Calculated properties

Task: estimate the r2SCAN meta-GGA result for the (100) surface of RaAgPoF (P4/nmm, tetragonal) (9.4-Å-thick slab).
Answer: ionization potential 3.65 eV

Q: What does TPSS give for a neutral Rh vacancy in Mg2Rh (I4/mmm) (27-atom cell, Mg-rich) (remark: doubtful: it includes the strain energy of another functional's geometry)?
A: The formation energy is 0.57 eV.

Task: estimate the MACE-MPA-0 (machine-learned potential) result for Cu2ZrTe3 (C2/m, monoclinic).
Answer: formation energy -0.53 eV per atom

Task: estimate the r2SCAN-L result for NiB (Cmcm, orthorhombic).
Answer: density of states within about 0.4 eV of the Fermi level 0.311 states/eV per atom

Q: What does DFT-LDA give for the (001) surface of Ir2Rh (Immm, orthorhombic) (8.1-Å-thick slab) (remark: doubtful: it includes the strain energy of another functional's geometry)?
A: The surface energy is 3.96 J/m².

Q: What does PET-OMAD-S+D3(BJ) (machine-learned potential) give for In3Ga4P7 (R3m, rhombohedral)?
A: The formation energy is -0.25 eV per atom.

Q: What does r2SCAN meta-GGA give for a tantalum atom occupying a tin lattice site in Sr2SnO4 (Cmce, orthorhombic) (substitution level 1/4)?
A: The lattice constant a is 5.734 Å, the lattice constant b is 12.59 Å, the lattice constant c is 5.868 Å, the mean distance from the doped site to its 6 nearest neighbours is 1.995 Å and the change in volume per atom is 1.798 %.

Task: estimate the HSE06 hybrid DFT result for a sulfur atom occupying a chromium lattice site in hexagonal CrSi2 (substitution level 1/9).
Answer: calculated widest gap near the Fermi level 0.377 eV and calculated gap between filled and empty levels 0.377 eV
Experimentally, undoped CrSi2 (P6222) has a band gap of 0.35 eV.